First-principles data

crystal; space group; case; functional; remark; mean lattice thermal conductivity at 300 K [W/(m K)]; lattice thermal conductivity across the c axis at 300 K [W/(m K)]; lattice thermal conductivity along the c axis at 300 K [W/(m K)]; mean lattice thermal conductivity at 300 K with a single isotope of each element [W/(m K)]; experiment
KCdAs; P4/nmm, tetragonal; -; PET-MAD-S 1.6 (machine-learned potential); -; 1.565; 1.891; 0.913; 1.572; -
InAlP2; P-4m2, tetragonal; +3% (001) biaxial strain; PET-OMat-S+D3(BJ) (machine-learned potential); -; 32.91; 38.19; 22.37; 33.00; -
La2TaVO8; I-4m2; -; DFT-PBEsol; -; 4.934; 4.477; 5.848; 4.936; -
GaAl2N3; P6_3mc, hexagonal; -; PET-OMat-S (machine-learned potential); -; 136.1; 158.7; 90.94; 142.7; -
InAlN2; R3m, rhombohedral; -1.6% (10-10) biaxial strain; PET-OMat-S (machine-learned potential); -; 79.68; 86.82; 65.40; 80.64; -
aluminum orthoniobate; I-4m2, tetragonal; -; DFT-PBEsol; doubtful: two programs disagree under PBEsol; 14.81; 17.51; 9.408; 14.82; AlNbO4 (C2/m): thermal conductivity 2 W/(m K) (polycrystal, 90.6% dense, 298 K, laser flash with DSC heat capacity)
defect stannite zinc selenogallate; -; -; PET-MAD-S 1.6 (machine-learned potential); -; 8.961; 9.409; 8.064; 9.256; -
MgZnO2; P3m1; 4 + 4 superlattice; DFT-r2SCAN; -; 30.21; 38.85; 12.92; 32.96; -